With PBEsol, we obtain for Co$_{3}$FeAl$_{4}$ (space group P4/mmm, No. 123) an electronic DOS in a window of about ±0.2 eV centered on the Fermi energy of 0.522 states/eV per atom, a spin polarisation near the Fermi level of -33.18 % and a highest spin magnetic moment among all atomic sites of 0.341 μ_B. With PET-OMat-S+D3(BJ) (machine-learned potential), we obtain for RbAlS2 (space group C2/c) a wavenumber of the lowest-lying optical phonon at the Brillouin zone centre (negative if imaginary) of 33.66 1/cm. Calculations on C2N2Se3 (space group Pnma) (on the lattice of C2N2S3) with PBEsol yield a theoretical band-gap energy of 1.64 eV. With r²SCAN, we obtain for Pb4SSe2Te (space group Imma) (Imma order with 46% unlike pairs) a heat of formation of -0.61 eV atom⁻¹. With PET-OMat-S (machine-learned potential), we obtain for ReNi5Al (space group P4/mmm) (on the lattice of MnNi5Al) an elastic constant C$_{44}$ of 104.4 GPa, a Poisson's ratio (Hill) of 0.344, a longitudinal wave velocity of the polycrystalline aggregate of 5.403 km s⁻¹, a transverse acoustic velocity v$_{T}$ in polycrystalline form of 2.634 km s⁻¹ and a θ$_{D}$^el of 382.9 K. With PBEsol, we obtain for Ba$_{3}$Y$_{4}$O$_{9}$ (space group R3, No. 146) (biaxial ε$_{∥}$ = +1%, (10-10) plane) an electron effective mass m* of 0.52 m0. With PBEsol, we obtain for Au$_{7}$Al$_{3}$ (space group C2/m, No. 12) an electronic DOS in a window of about ±0.2 eV centered on the Fermi energy of 0.243 states/eV per atom. With r2SCAN+D3(BJ), we obtain for carbon disulfide (CS$_{2}$) (space group P4$_{2}$/mnm, No. 136) (remark: doubtful) an electron effective mass m* of 1.51 m0. Calculations on RbNbCl$_{6}$ (space group C2/m, No. 12) with r²SCAN yield an average of the 6 shortest interatomic distances from the Nb site of 2.363 angstrom. Calculations on α-oxygen (O) (biaxial ε$_{∥}$ = -3%, (100) plane) with HSE06+D3(BJ) yield a hole effective mass (harmonic mean over directions) of 4.456 m0 and a highest spin magnetic moment among all atomic sites of 0.834 μ_B. Calculations on IrRhZnAl (space group P4$_{2}$22, No. 93) with r²SCAN (remark: doubtful) yield an electronic DOS in a window of about ±0.4 eV centered on the Fermi energy of 0.285 states/eV per atom. With PET-OMat-S (machine-learned potential), we obtain for Hf$_{2}$Ir$_{2}$Co$_{2}$InSi (space group P-4m2, No. 115) a bulk elastic modulus of 166 GPa. Calculations on PbB2ZrO6 (space group R-3) with LDA yield an electron effective mass m* of 0.76 m0. Calculations on TaVSn$_{2}$Se$_{8}$ (space group P-1, No. 2) with optB88-vdW yield an electronic DOS in a window of about ±0.4 eV centered on the Fermi energy of 0.456 states/eV per atom, a spin polarisation near the Fermi level of 40.31 % and a highest spin magnetic moment among all atomic sites of 1.593 μ_B. With TPSS, we obtain for FeCo2PtN (space group P4/mmm) (-2% biaxial strain in the (001) plane) an electronic DOS in a window of about ±0.2 eV centered on the Fermi energy of 1.143 states/eV per atom, a spin polarisation near the Fermi level of -34.28 % and a highest spin magnetic moment among all atomic sites of 1.345 μ_B. Calculations on TiCl2 (space group Fmm2) with rVV10 yield an atomic volume of 19.7 Å3/atom. Calculations on Au$_{3}$Cu$_{7}$ (space group C2/m, No. 12) with r²SCAN yield a length of lattice vector a of 13.64 angstrom, a unit-cell edge length b of 3.771 angstrom, a c-axis lattice parameter of 5.337 angstrom, a crystal density of 12.83 g/cm³, an average nearest-neighbor distance of 2.613 angstrom and an angle between the a and c axes of the conventional cell of 102.3 °. Calculations on diyttrium carbide electride (biaxial ε$_{∥}$ = -0.75%, (10-10) plane) with PBEsol yield an electronic DOS in a window of about ±0.2 eV centered on the Fermi energy of 0.929 states/eV per atom, an average v$_{F}$ of 2.290 10⁵ m/s, an elastic strain energy of 1.001 meV/atom and a mean in-plane stress σ$_{∥}$ (positive = tensile) of -0.968 GPa. With rev-vdW-DF2, we obtain for HfSn$_{2}$S$_{4}$Se$_{2}$ (space group P-3m1, No. 164) an atomic volume of 23.8 Å3/atom. Calculations on PdNb$_{2}$Te$_{6}$ (space group C2/m, No. 12) (uniaxial strain ε = -1.5% along [010]) with vdW-DF-cx yield an electronic DOS in a window of about ±0.2 eV centered on the Fermi energy of 0.266 states/eV per atom. With rev-vdW-DF2, we obtain for BiSb$_{3}$As$_{4}$S$_{4}$ (space group Cm, No. 8) an atomic volume of 25.1 Å3/atom. Calculations on In$_{4}$Ga$_{2}$N$_{3}$As$_{3}$ (space group P-4m2, No. 115) with LAK yield an electronic DOS in a window of about ±0.4 eV centered on the Fermi energy of 0.132 states/eV per atom. Calculations on Ag2Al (space group Pmmn) (-1.5% biaxial strain in the (001) plane) with r²SCAN yield an electronic DOS in a window of about ±0.2 eV centered on the Fermi energy of 0.293 states/eV per atom, an elastic strain energy of 3.587 meV/atom and a mean in-plane stress σ$_{∥}$ (positive = tensile) of -2.526 GPa. With HISS, we obtain for sulfur (S) (space group Pm-3m, No. 221) an atomic volume of 16.2 Å3/atom. As measured, S (Fddd) has a volume of 25.78 Å³/atom (diffraction). Calculations on Zr$_{3}$NbTi$_{2}$Ge$_{4}$ (space group Amm2, No. 38) (biaxial ε$_{∥}$ = -1.6%, (100) plane) with r²SCAN yield a distance from Nb to its farthest first-shell neighbor of 2.789 angstrom and a strain along the (100) plane normal of 1.475 %. Calculations on niccolite (nickel arsenide) (+2.25% (0001) biaxial strain, out-of-plane dimension fixed) with LDA yield a wavenumber of the lowest-lying optical phonon at the Brillouin zone centre (negative if imaginary) of 98.15 1/cm. Calculations on MgLuAg$_{2}$ (space group P4/mmm, No. 123) with r2SCAN+SOC yield an electronic DOS in a window of about ±0.2 eV centered on the Fermi energy of 0.476 states/eV per atom and an average v$_{F}$ of 7.193 10⁵ m/s. Calculations on Au$_{2}$FeGeSe$_{4}$ (space group Pmn2$_{1}$, No. 31) with r²SCAN (remark: not the ground state) yield an electronic DOS in a window of about ±0.4 eV centered on the Fermi energy of 0.282 states/eV per atom, a spin polarisation near the Fermi level of -27.99 % and a highest spin magnetic moment among all atomic sites of 3.163 μ_B. With PBEsol, we obtain for Cs2SCl2Br4 (space group I4/mmm) an elastic constant C$_{33}$ of 19.85 GPa, an elastic constant C$_{44}$ of 8.11 GPa, a Poisson's ratio (Hill) of 0.261, a longitudinal wave velocity of the polycrystalline aggregate of 2.276 km s⁻¹, a transverse acoustic velocity v$_{T}$ in polycrystalline form of 1.294 km s⁻¹ and a θ$_{D}$^el of 135.3 K. Calculations on BaCa$_{2}$Cu$_{2}$Ga$_{2}$ (space group R-3m, No. 166) with MACE-MPA-0 (machine-learned potential) (remark: doubtful: it relaxed to a cell whose proportions differ from the given one's by over 8%) yield a heat of formation of -0.26 eV atom⁻¹. With r²SCAN, we obtain for HfZrTi$_{2}$O$_{8}$ (space group Cm, No. 8) (biaxial ε$_{∥}$ = -1.6%, (001) plane) a distance from Zr to its farthest first-shell neighbor of 2.148 angstrom and a strain along the (001) plane normal of 1.710 %. Calculations on C$_{20}$H$_{16}$Br$_{2}$ (space group P-1, No. 2) (under an applied pressure of 1.5 GPa) with LDA yield an electron effective mass m* of 1.57 m0.